- Hf3SnO8 (P-4m2), at 4 GPa: GLLB-SC computed smallest direct gap 5.153 eV
- SnCO<sub>4</sub> (I-4), -2.4% (001) biaxial strain: GW (G0W0@PBE) computed smallest direct gap 5.272 eV
- ordered Mg<sub>0.75</sub>Zn<sub>0.25</sub>S (C2/m), -2.4% (010) biaxial strain: HSE06@PBE computed band gap 2.70 eV
- InBP2 (R3m): LDA volume 17.4 Å³ per atom
- MnBaSb (Pnma): PBE volume 28.6 Å³ per atom
- TiSi<sub>7</sub>C<sub>8</sub> (P3m1): GFN1-xTB (tight binding) hole mass (harmonic mean over directions) 1.313 m_e
- HgCdSSe (R3m): MACE-MPA-0+D3(BJ) (machine-learned potential) bulk modulus 50 GPa
- 1T-NbTe2 (P-3m1): PBE+D3(BJ) lowest optical phonon at the zone centre (negative if imaginary) 112.7 cm⁻¹
- ordered Sn<sub>0.25</sub>Si<sub>0.75</sub> (P3m1), P = 1.5 GPa: LDA volume 22.0 Å³ per atom
- InS (P-6m2), at the lattice parameters of InSe: r2SCAN+rVV10 (remark: without LO-TO splitting) highest zone-center phonon frequency 267 cm⁻¹ [experiment: unstrained InS (Pnnm): highest zone-centre phonon 317.6 cm⁻¹ (single crystal, 300 K, Raman scattering)]
- orthorhombic ordered Zn0.5Cd0.5S0.25Se0.25Te0.5 (Pmm2): HSE06@PBE computed smallest direct gap 1.236 eV
- Si<sub>5</sub>C<sub>3</sub> (P-43m), (001)-plane biaxial strain: +3%, cell clamped out of plane: Tersoff (force field) lowest optical phonon at the zone centre (negative if imaginary) 273.4 cm⁻¹
- CoAg (P2/m): PBEsol net magnetic moment 0.84 μB per atom
- Pt<sub>2</sub>Mn<sub>3</sub>W<sub>3</sub> (P-6m2), -3% (11-20) biaxial strain: PBEsol density of states within about 0.2 eV of the Fermi level 0.862 states/eV per atom, energy relative to the unstrained cell 36.69 meV/atom, mean in-plane stress, positive in tension -14.07 GPa
- NbNaN<sub>2</sub> (R-3m), (0001)-plane biaxial strain: +3%, cell clamped out of plane: r2SCAN mean distance to the nearest neighbour 2.243 Å, shortest distance from Na to its first shell of neighbours 2.550 Å, longest distance from Na to its first shell of neighbours 2.550 Å
- HF (Cmc2<sub>1</sub>): rev-vdW-DF2 density 1.860 g/cm³ [experiment: density 1.663 g/cm³ (solid, solid state)]